monoclinic Ag₂GeS₃ (Cc), ε_biax = +1% in the (010) plane, all other strains zero by PET-OMAD-S (machine-learned potential) => min. optical phonon freq. at Γ (imag. as negative) 30.97 cm⁻¹
wurtzite GaAs (P63mc), +3% biaxial strain in the (11-20) plane by DFT (r2SCAN) => cell volume per atom 24 Å³/atom; vs experiment: unstrained GaAs (F-43m): volume = 22.59 Å³/atom (diffraction)
trigonal lithium aluminum sulfide (LiAlS₂) (P3̄m1) by PET-MAD-S 1.6 (machine-learned potential) => incompressibility 66 GPa
cubic Pt-Ni compound Pt₇Ni (Fm3̄m), +2% (001) biaxial strain by optB88-vdW (remark: doubtful) => net spin moment 0.2 μB per atom